Q: What does r2SCAN+D3(BJ) give for BaCdF4 (Cmcm) (remark: doubtful: it includes the strain energy of another functional's geometry)?
A: The ΔHf is -3.27 eV/atom.

Task: estimate the r²SCAN result for rocksalt calcia (+0.8% axial strain in the [110] direction).
Answer: volume 13.8 Å3/atom
When unstrained CaO (Fm-3m) is measured, the volume is 13.95 Å³/atom (298 K, diffraction).